Computed values

hexagonal dilithium peroxide (LiO) (P-6m2) | DFT-PBEsol | computed band gap 1.74 eV; vs observed: LiO (P63/mmc): optical gap = 3.0 eV (powder, 295 K, UV/Vis diffuse reflectance)
orthorhombic iron disulphide, at a pressure of 8 GPa | DFT-PBEsol | bulk modulus 211 GPa; vs observed: FeS2 (marcasite, Pnnm) at ambient pressure: bulk modulus = 146.5 GPa (298 K, DAC XRD compression)